Relaxed structures from a DFT study of Zn on Zr's site in ZrO2 (Pca21)

They can include metastable forms and reference structures, such as a clean host or a free molecule. Learned potentials proposed many of the starting structures, and made any amorphous part.

A periodic cell (O64ZnZr31, charge -2), relaxed in r2SCAN:
96
Lattice="10.5722 0 0 5.2861 -10.1442 0 5.2861 0 -10.1948" pbc="T T T"
Zr 16.027 -3.905 -10.193
Zn 10.754 -8.799 -10.05
O 19.915 -9.938 -8.963
O 14.633 -9.962 -8.932
O 12.001 -5.257 -8.911
O 17.285 -5.272 -8.908
O 9.358 -4.877 -8.913
O 14.645 -4.884 -8.907
O 6.744 -0.23 -8.862
O 11.981 -0.2 -8.936
O 16.57 -7.966 -8.369
O 13.937 -7.272 -8.382
O 5.992 -2.889 -8.366
O 11.293 -2.883 -8.37
O 8.648 -2.208 -8.367
O 13.934 -2.186 -8.359
O 8.631 -7.238 -8.339
O 11.303 -7.934 -8.211
Zr 13.034 -8.965 -7.654
Zr 18.366 -8.978 -7.698
Zr 15.702 -6.262 -7.656
Zr 7.761 -3.892 -7.652
Zr 10.4 -1.185 -7.673
Zr 5.137 -1.136 -7.703
Zr 10.409 -6.25 -7.628
Zr 13.062 -3.885 -7.648
O 14.444 -9.967 -6.387
O 9.162 -9.947 -6.387
O 6.492 -5.262 -6.359
O 11.792 -5.252 -6.352
O 14.432 -4.884 -6.361
O 11.81 -0.2 -6.398
O 9.132 -4.881 -6.349
O 6.503 -0.194 -6.348
O 7.24 -7.961 -5.844
O 12.541 -7.977 -5.759
O 15.157 -7.265 -5.836
O 9.879 -7.243 -5.776
O 7.225 -2.885 -5.819
O 12.514 -2.884 -5.813
O 4.585 -2.185 -5.824
O 9.877 -2.193 -5.838
Zr 10.743 -8.958 -5.096
Zr 16.036 -8.973 -5.136
Zr 8.084 -6.271 -5.082
Zr 13.391 -6.258 -5.085
Zr 5.447 -3.883 -5.093
Zr 10.733 -3.879 -5.079
Zr 8.104 -1.187 -5.102
Zr 13.393 -1.178 -5.116
O 14.656 -9.95 -3.854
O 11.993 -0.182 -3.852
O 9.354 -9.963 -3.829
O 12.009 -5.259 -3.813
O 6.735 -5.244 -3.811
O 9.37 -4.895 -3.81
O 14.66 -4.901 -3.806
O 6.72 -0.198 -3.814
O 11.264 -7.966 -3.259
O 5.994 -7.941 -3.332
O 8.63 -7.269 -3.262
O 13.915 -7.263 -3.267
O 5.991 -2.875 -3.272
O 11.277 -2.882 -3.257
O 3.347 -2.197 -3.284
O 8.648 -2.216 -3.315
Zr 5.115 -1.177 -2.553
Zr 7.713 -8.968 -2.518
Zr 13.062 -8.975 -2.548
Zr 5.123 -6.301 -2.5
Zr 10.405 -6.268 -2.548
Zr 7.774 -3.88 -2.548
Zr 13.049 -3.887 -2.539
Zr 10.421 -1.141 -2.514
O 14.316 -10.095 -1.377
O 9.145 -9.941 -1.276
O 11.79 -5.275 -1.271
O 6.488 -5.233 -1.266
O 3.855 -4.871 -1.263
O 9.132 -4.898 -1.268
O 1.269 -0.255 -1.3
O 6.455 -0.182 -1.272
O 7.221 -7.917 -0.766
O 12.502 -7.976 -0.712
O 4.547 -7.254 -0.732
O 9.874 -7.253 -0.718
O 1.944 -2.911 -0.703
O 7.21 -2.872 -0.733
O 4.562 -2.184 -0.732
O 9.864 -2.229 -0.721
Zr 10.719 -8.962 -0.013
Zr 8.068 -6.276 -0.007
Zr 13.414 -6.289 -0.006
Zr 5.436 -3.875 -0.006
Zr 8.102 -1.17 -0.011
Zr 2.757 -1.15 -0.018

A periodic cell (O64ZnZr31), relaxed in r2SCAN with forces of up to 0.43 eV/Å left:
96
Lattice="10.5722 0 0 5.2861 -10.1442 0 5.2861 0 -10.1948" pbc="T T T"
Zr 13.396 -6.13 -10.153
Zr 10.705 -3.885 -10.182
Zr 15.997 -3.834 -10.174
Zr 18.505 -6.2 -10.082
Zn 10.668 -9.212 -10.007
O 14.629 -9.944 -8.951
O 19.856 -9.99 -8.909
O 11.977 -5.245 -8.893
O 17.241 -5.218 -8.862
O 9.314 -4.864 -8.903
O 14.627 -4.862 -8.89
O 6.72 -0.229 -8.879
O 11.954 -0.173 -8.939
O 16.593 -7.896 -8.439
O 8.675 -7.274 -8.442
O 13.926 -7.257 -8.404
O 11.268 -2.875 -8.383
O 8.631 -2.176 -8.372
O 13.907 -2.201 -8.357
O 5.982 -2.873 -8.341
O 11.3 -7.952 -8.168
Zr 18.349 -8.976 -7.696
Zr 5.115 -1.159 -7.657
Zr 10.388 -1.177 -7.671
Zr 13.018 -8.945 -7.648
Zr 10.405 -6.263 -7.622
Zr 15.669 -6.258 -7.616
Zr 13.03 -3.868 -7.611
Zr 7.77 -3.844 -7.605
O 14.439 -9.962 -6.394
O 9.146 -9.945 -6.372
O 11.802 -0.197 -6.409
O 11.77 -5.262 -6.32
O 6.476 -5.247 -6.346
O 9.119 -4.892 -6.339
O 14.403 -4.892 -6.341
O 6.501 -0.192 -6.349
O 7.215 -7.942 -5.914
O 9.855 -7.255 -5.799
O 15.135 -7.264 -5.837
O 7.214 -2.871 -5.797
O 12.485 -2.884 -5.807
O 4.563 -2.192 -5.831
O 9.858 -2.204 -5.841
O 12.548 -7.982 -5.723
Zr 16.025 -8.975 -5.159
Zr 10.741 -8.954 -5.103
Zr 8.082 -6.286 -5.096
Zr 5.432 -3.872 -5.102
Zr 10.718 -3.879 -5.059
Zr 8.1 -1.164 -5.103
Zr 13.382 -1.193 -5.127
Zr 13.375 -6.26 -5.047
O 14.653 -9.944 -3.852
O 11.979 -0.205 -3.873
O 9.342 -9.974 -3.835
O 12.013 -5.263 -3.768
O 6.723 -5.245 -3.814
O 9.35 -4.896 -3.796
O 14.659 -4.873 -3.793
O 6.703 -0.2 -3.816
O 6.069 -7.931 -3.429
O 11.281 -7.947 -3.256
O 8.651 -7.295 -3.3
O 5.993 -2.872 -3.28
O 3.338 -2.209 -3.282
O 8.658 -2.189 -3.297
O 14.01 -7.273 -3.209
O 11.289 -2.893 -3.224
Zr 7.742 -9.032 -2.626
Zr 13.063 -8.97 -2.571
Zr 5.24 -6.254 -2.626
Zr 7.767 -3.846 -2.551
Zr 5.113 -1.187 -2.56
Zr 10.381 -6.267 -2.549
Zr 13.058 -3.902 -2.506
Zr 10.411 -1.139 -2.525
O 14.329 -10.044 -1.343
O 9.123 -9.933 -1.282
O 6.499 -5.18 -1.276
O 1.276 -0.2 -1.307
O 6.444 -0.16 -1.272
O 11.724 -5.258 -1.222
O 3.866 -5.155 -1.232
O 9.137 -4.838 -1.247
O 7.081 -7.724 -0.927
O 5.588 -7.566 -0.819
O 4.53 -2.239 -0.772
O 12.581 -7.929 -0.729
O 9.751 -7.28 -0.744
O 1.961 -2.931 -0.681
O 7.197 -2.854 -0.732
O 9.869 -2.169 -0.709
Zr 10.713 -8.951 -0.02
Zr 8.06 -1.166 -0.008
Zr 2.77 -1.148 -0.019

A periodic cell (O64ZnZr31, charge +2), relaxed in r2SCAN with forces of up to 0.65 eV/Å left:
96
Lattice="10.5722 0 0 5.2861 -10.1442 0 5.2861 0 -10.1948" pbc="T T T"
Zr 13.345 -6.279 -10.191
Zr 15.988 -3.885 -10.181
Zr 8.086 -1.181 -10.187
Zr 18.554 -6.227 -10.104
O 10.848 -7.288 -9.419
O 14.695 -9.977 -8.907
O 19.918 -9.939 -8.903
O 11.991 -5.224 -8.869
O 17.238 -5.24 -8.872
O 14.633 -4.903 -8.881
O 9.295 -4.813 -8.904
O 12.006 -0.191 -8.919
O 6.72 -0.021 -8.879
O 16.57 -7.931 -8.394
O 13.807 -7.303 -8.39
O 11.274 -2.899 -8.378
O 5.997 -2.825 -8.386
O 13.927 -2.191 -8.372
O 8.592 -7.196 -8.263
O 8.609 -2.125 -8.309
Zr 18.356 -8.978 -7.656
Zr 5.111 -1.141 -7.655
Zr 13.197 -9.052 -7.577
Zr 15.663 -6.263 -7.617
Zr 10.329 -6.092 -7.581
Zr 13.073 -3.867 -7.612
Zr 7.721 -3.833 -7.638
Zr 10.459 -1.212 -7.637
O 9.164 -9.944 -6.352
O 6.46 -5.261 -6.352
O 9.127 -4.864 -6.363
O 6.531 -0.186 -6.357
O 11.818 -0.185 -6.375
O 14.476 -9.998 -6.345
O 11.761 -5.226 -6.316
O 14.393 -4.921 -6.329
O 12.414 -7.893 -5.991
O 9.853 -7.275 -5.888
O 15.078 -7.327 -5.85
O 7.2 -7.953 -5.823
O 7.213 -2.898 -5.801
O 12.505 -2.865 -5.814
O 4.573 -2.201 -5.849
O 9.881 -2.201 -5.805
Zr 10.732 -8.963 -5.094
Zr 16.047 -8.975 -5.091
Zr 8.091 -6.282 -5.103
Zr 13.347 -6.278 -5.077
Zr 5.431 -3.878 -5.091
Zr 8.099 -1.224 -5.073
Zr 13.395 -1.189 -5.093
Zr 10.748 -3.857 -5.03
O 9.374 -9.985 -3.809
O 14.643 -9.969 -3.83
O 6.723 -5.285 -3.801
O 12.034 -5.262 -3.77
O 9.365 -4.91 -3.81
O 14.666 -4.904 -3.803
O 6.714 -0.202 -3.823
O 11.991 -0.207 -3.831
O 6.012 -7.962 -3.286
O 11.348 -7.922 -3.334
O 8.701 -7.32 -3.336
O 6.008 -2.901 -3.27
O 3.37 -2.225 -3.281
O 8.666 -2.228 -3.288
O 13.994 -7.296 -3.235
O 11.31 -2.905 -3.217
Zr 13.083 -9.011 -2.559
Zr 5.195 -6.231 -2.615
Zr 7.783 -9.005 -2.549
Zr 10.422 -6.26 -2.546
Zr 7.783 -3.893 -2.534
Zr 13.079 -3.901 -2.489
Zr 5.134 -1.204 -2.546
Zr 10.425 -1.177 -2.543
O 9.178 -9.977 -1.253
O 14.411 -10.019 -1.312
O 3.87 -5.065 -1.25
O 9.127 -4.908 -1.256
O 1.302 -0.295 -1.291
O 6.506 -0.185 -1.275
O 6.48 -5.28 -1.248
O 11.764 -5.268 -1.231
O 7.355 -7.916 -0.873
O 12.591 -7.951 -0.723
O 9.907 -7.273 -0.722
O 1.974 -2.943 -0.655
O 7.207 -2.882 -0.729
O 4.542 -2.239 -0.742
O 9.867 -2.203 -0.725
O 4.704 -7.335 -0.349
Zn 5.446 -9.335 -0.053
Zr 10.75 -8.988 -0.006
Zr 5.453 -3.889 0
Zr 8.101 -1.175 -0.003

A periodic cell (O64ZnZr31, charge -1, atomic moments summing to 0.9 μB), relaxed in r2SCAN with forces of up to 0.29 eV/Å left:
96
Lattice="10.5722 0 0 5.2861 -10.1442 0 5.2861 0 -10.1948" pbc="T T T"
Zr 18.682 -6.263 -10.168
Zr 13.37 -6.197 -10.171
Zn 10.785 -8.885 -9.998
O 19.906 -9.932 -8.97
O 14.63 -9.951 -8.941
O 17.292 -5.268 -8.911
O 12.001 -5.241 -8.898
O 9.358 -4.871 -8.915
O 14.644 -4.873 -8.907
O 6.711 -0.184 -8.907
O 11.975 -0.189 -8.945
O 16.57 -7.953 -8.382
O 13.927 -7.25 -8.375
O 5.995 -2.88 -8.37
O 11.285 -2.876 -8.376
O 8.632 -2.185 -8.366
O 13.929 -2.174 -8.36
O 8.635 -7.232 -8.345
O 11.292 -7.929 -8.2
Zr 13.031 -8.954 -7.661
Zr 18.366 -8.974 -7.702
Zr 10.398 -1.178 -7.678
Zr 5.134 -1.129 -7.712
Zr 15.703 -6.258 -7.644
Zr 10.413 -6.243 -7.618
Zr 7.77 -3.875 -7.644
Zr 13.059 -3.864 -7.632
O 14.451 -9.952 -6.395
O 9.168 -9.937 -6.395
O 6.495 -5.254 -6.362
O 14.43 -4.88 -6.36
O 6.514 -0.194 -6.366
O 11.813 -0.196 -6.409
O 11.793 -5.249 -6.343
O 9.136 -4.878 -6.349
O 7.236 -7.958 -5.85
O 15.159 -7.254 -5.825
O 9.879 -7.235 -5.764
O 7.227 -2.884 -5.814
O 12.509 -2.881 -5.81
O 4.585 -2.178 -5.836
O 9.877 -2.187 -5.844
O 12.549 -7.982 -5.747
Zr 10.745 -8.958 -5.109
Zr 16.033 -8.975 -5.145
Zr 8.082 -6.269 -5.088
Zr 13.385 -6.252 -5.083
Zr 5.445 -3.872 -5.106
Zr 10.728 -3.871 -5.073
Zr 8.105 -1.179 -5.116
Zr 13.397 -1.177 -5.133
O 14.648 -9.944 -3.861
O 11.992 -0.184 -3.871
O 9.346 -9.962 -3.838
O 12.003 -5.263 -3.801
O 6.722 -5.248 -3.81
O 9.363 -4.899 -3.807
O 14.657 -4.893 -3.811
O 6.713 -0.201 -3.822
O 11.264 -7.969 -3.255
O 6.005 -7.949 -3.325
O 8.617 -7.271 -3.251
O 5.987 -2.878 -3.272
O 3.344 -2.197 -3.289
O 8.65 -2.216 -3.323
O 13.933 -7.252 -3.238
O 11.28 -2.887 -3.249
Zr 7.718 -9.001 -2.564
Zr 13.067 -8.98 -2.565
Zr 5.153 -6.279 -2.553
Zr 10.397 -6.271 -2.556
Zr 7.772 -3.87 -2.555
Zr 5.112 -1.178 -2.563
Zr 13.051 -3.89 -2.539
Zr 10.417 -1.136 -2.519
O 14.319 -10.09 -1.378
O 9.136 -9.928 -1.282
O 6.491 -5.256 -1.254
O 11.775 -5.287 -1.257
O 3.863 -4.932 -1.264
O 9.138 -4.881 -1.261
O 1.28 -0.252 -1.323
O 6.455 -0.173 -1.28
O 7.171 -7.918 -0.719
O 12.523 -7.95 -0.714
O 4.626 -7.368 -0.74
O 9.802 -7.279 -0.718
O 1.958 -2.923 -0.699
O 7.211 -2.875 -0.736
O 4.555 -2.188 -0.741
O 9.869 -2.216 -0.724
Zr 10.721 -8.977 -0.011
Zr 5.438 -3.869 -0.004
Zr 10.745 -3.886 -0.001
Zr 8.102 -1.161 -0.017
Zr 2.755 -1.146 -0.022

A periodic cell (O64ZnZr31, charge +1, atomic moments summing to 0.9 μB), relaxed in r2SCAN with forces of up to 0.33 eV/Å left:
96
Lattice="10.5722 0 0 5.2861 -10.1442 0 5.2861 0 -10.1948" pbc="T T T"
Zr 10.743 -3.902 -10.193
Zr 15.976 -3.889 -10.182
Zr 8.095 -1.184 -10.184
Zr 18.536 -6.23 -10.085
O 10.852 -7.302 -9.391
O 14.701 -9.987 -8.911
O 19.933 -9.917 -8.913
O 11.973 -5.26 -8.873
O 17.22 -5.231 -8.87
O 14.621 -4.909 -8.884
O 9.284 -4.804 -8.897
O 12.014 -0.19 -8.921
O 6.732 -0.024 -8.877
O 16.551 -7.931 -8.394
O 13.795 -7.318 -8.406
O 11.275 -2.902 -8.378
O 5.991 -2.817 -8.386
O 13.927 -2.188 -8.376
O 8.615 -2.129 -8.299
O 8.574 -7.173 -8.239
Zr 18.356 -8.959 -7.664
Zr 5.11 -1.12 -7.664
Zr 13.193 -9.063 -7.587
Zr 15.653 -6.266 -7.62
Zr 10.303 -6.072 -7.554
Zr 13.065 -3.88 -7.634
Zr 7.71 -3.821 -7.639
Zr 10.463 -1.213 -7.638
O 9.163 -9.932 -6.356
O 6.451 -5.255 -6.353
O 6.527 -0.184 -6.352
O 11.822 -0.182 -6.382
O 14.477 -9.996 -6.349
O 11.753 -5.216 -6.31
O 14.381 -4.917 -6.33
O 9.119 -4.846 -6.349
O 12.414 -7.891 -5.999
O 9.855 -7.264 -5.877
O 4.576 -2.192 -5.853
O 7.199 -7.948 -5.825
O 15.081 -7.321 -5.849
O 7.216 -2.893 -5.797
O 12.509 -2.86 -5.825
O 9.889 -2.19 -5.792
Zr 10.734 -8.96 -5.088
Zr 16.051 -8.976 -5.097
Zr 8.087 -6.287 -5.092
Zr 13.344 -6.281 -5.074
Zr 5.428 -3.865 -5.099
Zr 8.101 -1.216 -5.073
Zr 13.396 -1.186 -5.094
Zr 10.756 -3.848 -5.019
O 9.385 -9.992 -3.812
O 14.644 -9.964 -3.835
O 6.723 -5.274 -3.806
O 12.041 -5.257 -3.768
O 9.369 -4.903 -3.805
O 14.672 -4.902 -3.808
O 6.723 -0.195 -3.818
O 11.994 -0.2 -3.84
O 6.012 -7.951 -3.31
O 11.352 -7.925 -3.331
O 8.698 -7.313 -3.343
O 6.01 -2.897 -3.272
O 3.37 -2.231 -3.283
O 8.665 -2.223 -3.286
O 13.992 -7.286 -3.235
O 11.318 -2.905 -3.21
Zr 13.092 -8.993 -2.556
Zr 5.199 -6.23 -2.636
Zr 10.434 -1.173 -2.557
Zr 7.776 -8.986 -2.538
Zr 10.418 -6.268 -2.549
Zr 7.785 -3.888 -2.53
Zr 13.086 -3.906 -2.478
Zr 5.135 -1.201 -2.545
O 9.19 -9.978 -1.254
O 14.437 -10.005 -1.317
O 6.474 -5.283 -1.256
O 9.119 -4.918 -1.257
O 1.329 -0.348 -1.307
O 6.518 -0.184 -1.275
O 11.757 -5.267 -1.228
O 3.867 -5.1 -1.242
O 7.277 -7.946 -0.884
O 12.61 -7.958 -0.707
O 9.904 -7.276 -0.731
O 7.211 -2.882 -0.724
O 4.546 -2.251 -0.746
O 9.87 -2.203 -0.732
O 1.984 -2.965 -0.635
O 4.718 -7.352 -0.266
Zn 5.489 -9.371 -0.101
Zr 10.752 -8.979 -0.007
Zr 8.049 -6.334 -0.026
Zr 8.114 -1.166 -0.004

A periodic cell (O64ZnZr31, charge +2), relaxed in r2SCAN with forces of up to 0.35 eV/Å left:
96
Lattice="10.5722 0 0 5.2861 -10.1442 0 5.2861 0 -10.1948" pbc="T T T"
Zr 13.375 -6.253 -10.187
Zr 10.714 -3.935 -10.184
Zr 15.974 -3.817 -10.189
Zr 18.511 -6.251 -10.139
Zr 13.301 -1.292 -10.057
Zn 11.061 -9.012 -9.912
O 19.906 -10.008 -9.025
O 14.671 -9.957 -8.886
O 11.955 -5.302 -8.899
O 17.239 -5.214 -8.923
O 9.314 -4.895 -8.916
O 14.62 -4.872 -8.909
O 6.787 -0.242 -8.852
O 11.967 -0.176 -8.892
O 16.618 -7.895 -8.457
O 8.673 -7.292 -8.472
O 13.93 -7.262 -8.363
O 5.979 -2.867 -8.371
O 11.295 -2.87 -8.406
O 8.658 -2.203 -8.373
O 13.911 -2.221 -8.329
O 11.295 -8.015 -8.219
Zr 18.357 -8.965 -7.684
Zr 5.135 -1.143 -7.679
Zr 13.109 -8.971 -7.602
Zr 10.393 -6.259 -7.64
Zr 15.683 -6.259 -7.647
Zr 7.758 -3.877 -7.636
Zr 13.027 -3.935 -7.63
Zr 10.412 -1.199 -7.613
O 9.149 -9.959 -6.414
O 6.493 -5.251 -6.374
O 11.781 -5.276 -6.353
O 9.141 -4.895 -6.369
O 14.427 -4.881 -6.357
O 6.511 -0.207 -6.365
O 11.8 -0.19 -6.357
O 14.439 -9.975 -6.289
O 7.198 -7.943 -5.879
O 9.817 -7.28 -5.857
O 12.5 -7.963 -5.79
O 15.134 -7.284 -5.845
O 7.229 -2.883 -5.815
O 12.492 -2.892 -5.826
O 4.58 -2.169 -5.825
O 9.861 -2.207 -5.802
Zr 10.697 -8.987 -5.151
Zr 16.033 -8.968 -5.084
Zr 8.072 -6.271 -5.103
Zr 13.375 -6.24 -5.101
Zr 5.442 -3.86 -5.125
Zr 10.728 -3.904 -5.094
Zr 8.087 -1.212 -5.054
Zr 13.383 -1.196 -5.108
O 9.342 -9.955 -3.832
O 6.694 -5.255 -3.826
O 12.012 -5.244 -3.792
O 9.347 -4.879 -3.814
O 14.651 -4.854 -3.814
O 6.667 -0.186 -3.838
O 12.005 -0.186 -3.808
O 14.632 -9.957 -3.689
O 6.042 -7.928 -3.329
O 11.244 -7.909 -3.344
O 8.627 -7.252 -3.268
O 13.956 -7.243 -3.323
O 6.018 -2.874 -3.282
O 11.308 -2.879 -3.263
O 3.359 -2.202 -3.275
O 8.662 -2.198 -3.247
Zr 12.927 -8.874 -2.656
Zr 5.163 -6.238 -2.656
Zr 7.763 -3.885 -2.556
Zr 5.125 -1.189 -2.57
Zr 10.508 -1.21 -2.553
Zr 7.766 -8.958 -2.514
Zr 10.386 -6.221 -2.539
Zr 13.074 -3.903 -2.518
O 9.225 -9.968 -1.261
O 14.657 -9.069 -1.314
O 6.449 -5.33 -1.26
O 3.84 -5.119 -1.252
O 9.128 -4.853 -1.258
O 6.65 -0.207 -1.273
O 11.727 -5.2 -1.247
O 1.278 -0.217 -1.246
O 12.413 -7.875 -0.839
O 4.54 -7.83 -0.849
O 4.566 -2.266 -0.777
O 7.259 -7.958 -0.705
O 9.83 -7.268 -0.737
O 7.222 -2.965 -0.691
O 1.919 -2.877 -0.716
O 9.812 -2.013 -0.731
Zr 10.746 -8.97 -0.009
Zr 2.837 -1.179 -0.004

A periodic cell (O64ZnZr31, charge +1, atomic moments summing to 0.9 μB), relaxed in r2SCAN with forces of up to 0.24 eV/Å left:
96
Lattice="10.5722 0 0 5.2861 -10.1442 0 5.2861 0 -10.1948" pbc="T T T"
Zr 13.403 -6.124 -10.159
Zr 10.711 -3.889 -10.188
Zr 15.996 -3.837 -10.175
Zr 18.507 -6.204 -10.089
Zn 10.696 -9.249 -10.025
O 19.874 -9.993 -8.905
O 14.638 -9.945 -8.95
O 11.965 -5.261 -8.887
O 17.24 -5.219 -8.863
O 9.308 -4.855 -8.897
O 14.62 -4.867 -8.887
O 6.718 -0.228 -8.884
O 11.961 -0.172 -8.934
O 8.704 -7.285 -8.455
O 16.604 -7.886 -8.447
O 13.915 -7.267 -8.407
O 11.26 -2.879 -8.384
O 8.621 -2.162 -8.373
O 13.898 -2.203 -8.356
O 5.977 -2.871 -8.339
O 11.296 -7.985 -8.188
Zr 13.064 -8.98 -7.659
Zr 18.354 -8.979 -7.693
Zr 10.402 -1.176 -7.667
Zr 15.673 -6.258 -7.616
Zr 10.387 -6.231 -7.617
Zr 13.024 -3.868 -7.61
Zr 7.76 -3.847 -7.605
Zr 5.094 -1.173 -7.641
O 14.44 -9.961 -6.388
O 9.141 -9.947 -6.364
O 6.507 -0.187 -6.359
O 11.799 -0.193 -6.397
O 11.768 -5.259 -6.319
O 6.474 -5.247 -6.346
O 9.121 -4.896 -6.343
O 14.404 -4.887 -6.34
O 7.211 -7.933 -5.919
O 12.515 -7.948 -5.809
O 9.849 -7.263 -5.816
O 15.117 -7.272 -5.84
O 7.214 -2.874 -5.8
O 12.484 -2.883 -5.808
O 4.56 -2.188 -5.82
O 9.856 -2.199 -5.842
Zr 10.724 -8.963 -5.101
Zr 16.029 -8.969 -5.145
Zr 8.076 -6.282 -5.091
Zr 5.437 -3.87 -5.096
Zr 10.716 -3.869 -5.05
Zr 8.097 -1.171 -5.098
Zr 13.373 -1.195 -5.114
Zr 13.376 -6.235 -5.049
O 14.649 -9.942 -3.851
O 9.337 -9.969 -3.829
O 12.012 -5.26 -3.767
O 6.715 -5.244 -3.81
O 9.35 -4.897 -3.796
O 14.656 -4.87 -3.79
O 6.702 -0.191 -3.824
O 11.979 -0.202 -3.85
O 6.07 -7.924 -3.425
O 11.293 -7.938 -3.283
O 8.653 -7.294 -3.301
O 5.997 -2.867 -3.281
O 3.336 -2.204 -3.272
O 8.66 -2.189 -3.293
O 14.008 -7.279 -3.23
O 11.291 -2.89 -3.22
Zr 7.749 -9.019 -2.621
Zr 13.064 -8.973 -2.566
Zr 5.23 -6.251 -2.628
Zr 5.117 -1.182 -2.562
Zr 10.387 -6.266 -2.549
Zr 13.056 -3.901 -2.502
Zr 7.766 -3.848 -2.548
Zr 10.401 -1.141 -2.524
O 14.344 -10.029 -1.332
O 9.125 -9.934 -1.282
O 6.501 -5.19 -1.273
O 1.266 -0.188 -1.284
O 6.45 -0.159 -1.275
O 11.727 -5.259 -1.221
O 3.869 -5.163 -1.229
O 9.14 -4.836 -1.247
O 7.07 -7.733 -0.909
O 5.594 -7.582 -0.794
O 4.53 -2.245 -0.776
O 12.579 -7.927 -0.737
O 9.748 -7.285 -0.748
O 1.96 -2.932 -0.677
O 7.2 -2.857 -0.726
O 9.873 -2.163 -0.704
Zr 10.721 -8.949 -0.023
Zr 2.79 -1.164 -0.033
Zr 8.065 -1.161 -0.009

A periodic cell (O64ZnZr31, charge +2), relaxed in r2SCAN with forces of up to 0.26 eV/Å left:
96
Lattice="10.5722 0 0 5.2861 -10.1442 0 5.2861 0 -10.1948" pbc="T T T"
Zr 18.53 -6.201 -10.088
Zr 15.992 -3.846 -10.143
O 19.869 -9.981 -8.898
O 14.623 -9.892 -8.899
O 11.95 -5.156 -8.931
O 14.628 -5.059 -8.879
O 9.306 -4.791 -8.887
O 6.66 -0.205 -8.878
O 11.962 -0.148 -8.928
O 17.303 -5.204 -8.833
O 16.543 -7.844 -8.469
O 8.824 -7.305 -8.496
O 13.204 -7.333 -8.453
O 11.275 -2.85 -8.387
O 13.926 -2.258 -8.404
O 11.747 -7.663 -8.312
O 5.968 -2.902 -8.304
O 8.607 -2.097 -8.331
Zr 18.364 -8.961 -7.7
Zr 5.074 -1.175 -7.662
Zr 10.433 -1.187 -7.65
Zr 10.36 -6.116 -7.618
Zr 13.049 -3.888 -7.603
Zr 7.782 -3.784 -7.591
Zr 13.055 -9.207 -7.538
Zr 15.805 -6.19 -7.526
O 9.128 -9.948 -6.368
O 11.813 -0.174 -6.397
O 14.46 -10.041 -6.327
O 11.796 -5.277 -6.325
O 6.506 -5.212 -6.317
O 9.146 -4.894 -6.343
O 14.434 -4.904 -6.331
O 6.475 -0.22 -6.338
O 17.753 -7.875 -5.981
O 15.07 -7.339 -5.958
O 9.867 -7.291 -5.905
O 7.224 -2.882 -5.757
O 12.498 -2.888 -5.827
O 4.555 -2.19 -5.835
O 9.874 -2.238 -5.829
O 12.534 -8.038 -5.713
Zr 16.031 -8.981 -5.144
Zr 10.726 -8.946 -5.066
Zr 8.109 -6.297 -5.077
Zr 13.368 -6.297 -5.056
Zr 5.416 -3.844 -5.062
Zr 13.383 -1.202 -5.11
Zr 10.752 -3.881 -5.034
Zr 8.113 -1.218 -5.027
O 11.991 -0.205 -3.861
O 9.342 -9.986 -3.817
O 14.674 -9.958 -3.824
O 6.729 -5.256 -3.813
O 12.027 -5.287 -3.752
O 9.369 -4.914 -3.794
O 14.662 -4.896 -3.787
O 6.709 -0.205 -3.801
O 6.096 -7.914 -3.48
O 8.69 -7.318 -3.336
O 5.998 -2.865 -3.269
O 3.352 -2.23 -3.276
O 8.686 -2.201 -3.269
O 11.284 -7.949 -3.238
O 14.029 -7.301 -3.245
O 11.312 -2.903 -3.225
Zr 7.75 -9.03 -2.621
Zr 13.072 -8.98 -2.566
Zr 5.23 -6.271 -2.634
Zr 7.764 -3.85 -2.571
Zr 10.399 -6.263 -2.521
Zr 13.069 -3.914 -2.489
Zr 5.115 -1.178 -2.541
Zr 10.432 -1.168 -2.523
O 14.35 -10.038 -1.323
O 9.126 -9.923 -1.264
O 6.493 -5.169 -1.296
O 9.136 -4.803 -1.254
O 1.288 -0.207 -1.309
O 6.456 -0.157 -1.264
O 11.721 -5.263 -1.19
O 3.873 -5.153 -1.219
O 7.026 -7.713 -0.987
O 5.543 -7.59 -0.833
O 7.19 -2.846 -0.751
O 12.567 -7.916 -0.734
O 9.671 -7.28 -0.705
O 1.955 -2.934 -0.653
O 4.513 -2.203 -0.746
O 9.893 -2.161 -0.681
Zr 8.015 -6.077 -0.073
Zn 5.316 -9.348 -0.008
Zr 10.716 -8.935 -0.03
Zr 5.421 -3.847 -0.004
Zr 8.055 -1.17 -0.009
Zr 2.764 -1.145 -0.017
